| Compound | Space group | Case | Method | V/N [Å³ per atom] | expt. |
|---|---|---|---|---|---|
| tetragonal Sr3Ti2SnO9 | P4/mmm | - | MACE-MPA-0 (machine-learned potential) | 12.8 | - |
| orthorhombic Ta3VS10 | Pmm2 | 2 GPa | GGA-PBE | 21.6 | - |
| trigonal YSc2N3 | P-3m1 | under uniaxial strain of +2% in the [0001] direction | r²SCAN | 12.6 | - |
| epsilon-NbN | P63/mmc | started as P63/mmc | GGA-PBE | 10.9 | NbN (Fm-3m): volume 10.52 Å³/atom (diffraction) |